With HSE06, we obtain for a (11-20)-oriented trigonal CsScCdCl6 surface (P312) (film thickness 13.3 Å) a valence band maximum below the vacuum level of 8.2 eV.
With SCAN+rVV10, we obtain for rhombohedral Al2Te3 (R-3) a V/N of 27 Å³/atom.
Calculations on a neutral Sc-on-In antisite in ScZr9In2 (P4/mmm) (24-atom cell, from the pure elements) with rSCAN (remark: doubtful: it includes the strain energy of another functional's geometry) yield an energy of formation of 1.5 eV.
With vdW-DF-C09, we obtain for Se replacing Te (4-fold site) in tetragonal Pt4AgTe8 (I-4m2) (1 out of 16) (remark: doubtful: it includes the strain energy of another functional's geometry) a substitutional energy of -0.1 eV.
With LDA, we obtain for rhombohedral Ge3Te4 (R-3m) a min. optical phonon freq. at Γ (imag. as negative) of 29.82 1/cm.
With rev-vdW-DF2, we obtain for trigonal Ca6SO2Cl6 (P-31m) (remark: doubtful: it includes the strain energy of another functional's geometry) a mixing enthalpy with respect to P-3m1 Ca2SCl2 and P-3m1 Ca2OCl2 of 33.13 meV per atom.
With HSE06, we obtain for a neutral Pd self-interstitial in rhombohedral Ba6RhPd2Au (R3) (periodic cell with 30 atoms) an average DOS within approximately ±0.4 eV of the Fermi level of 0.478 states/eV per atom.
Calculations on Sr2SiS4 (Ama2) with HSE06 yield a computed largest energy gap near the Fermi level of 4.433 eV and a computed electronic gap between occupied and empty levels of 4.433 eV. In experiments on Sr2SiS4 (P21/m), the optical gap is 4.35 eV (roughly, the onset of absorption, at an unstated temperature, by diffuse reflectance, on a powder).
Calculations on trigonal SrCa3Zn8 (P3m1) with AM05 yield an average DOS within approximately ±0.4 eV of the Fermi level of 0.480 states/eV per atom.
Calculations on a sheet of hexagonal YFBr2 (P6_3/mmc) (3-layer-thick film) with HSE06+D3 yield a computed smallest direct gap of 5.191 eV.
Calculations on Ca replacing W in monoclinic BaWO4 (C2/c) (1 out of 4) with PBEsol+U yield a net spin magnetization integrated over the cell of 4 μ_B and a largest local magnetic moment (spin contribution) of 0.858 μ_B.
With LDA, we obtain for monoclinic PdPt3Si4 (Pm) an average DOS within approximately ±0.4 eV of the Fermi level of 0.261 states/eV per atom.
With OFR2, we obtain for a neutral Pd vacancy (next to 2 Ca, 2 Nb and 8 Pd) in CaNbPd6 (P4/mmm) (32-atom cell, from the pure elements) (remark: doubtful: it includes the strain energy of another functional's geometry) an energy of formation of 1.9 eV.
With rev-vdW-DF2, we obtain for a sheet of monoclinic HfTiSe4 (C2/m) (2-layer-thick film) an average DOS within approximately ±0.2 eV of the Fermi level of 0.188 states/eV per atom.
With PET-OMat-S (machine-learned potential), we obtain for Mg3Zn8Al (R3m) a c44 of 11.89 GPa and an isotropic Poisson ratio (VRH) of 0.386.
Calculations on the (110) surface of Pd2B (Pnnm) (10.4 Å film) with r2SCAN+SOC yield an average DOS within approximately ±0.2 eV of the Fermi level of 0.271 states/eV per atom.
With r2SCAN, we obtain for monoclinic Ti8Si2C3N (Cm) an E_f of -1.1 eV atom⁻¹.
With PET-OMat-S (machine-learned potential), we obtain for Pd3Cu2 (C2/m) a V/N of 14 Å³/atom.
With LDA, we obtain for a (0001)-oriented Ni3Sn-type La3Al surface (P6_3/mmc) (film thickness 10.7 Å) an average DOS within approximately ±0.2 eV of the Fermi level of 1.194 states/eV per atom.
Calculations on a neutral missing Sc atom in trigonal Sc3NiGa3Si2 (P31m) (pure-element reservoirs, 27-atom supercell) with PBEsol yield an energy of formation of 2.8 eV.
With vdW-DF3-opt2, we obtain for a (11-20)-oriented rhombohedral In3GaAsSb3 surface (R3m) (film thickness 11.2 Å) (remark: doubtful: it includes the strain energy of another functional's geometry) a surface energy of 0.5 J/m².
With r2SCAN, we obtain for a neutral P-on-Al antisite (site 5 of 5) in InAl5P2Sb4 (P1) (36-atom cell) a computed largest energy gap near the Fermi level of 0.854 eV and a computed electronic gap between occupied and empty levels of 0.854 eV.
Calculations on rhombohedral VCo2Si3 (R3m) with HISS+SOC yield an average DOS within approximately ±0.4 eV of the Fermi level of 0.270 states/eV per atom.
Calculations on rhombohedral GaAlBi2 (R3m) with r2SCAN+SOC yield an average DOS within approximately ±0.4 eV of the Fermi level of 0.076 states/eV per atom.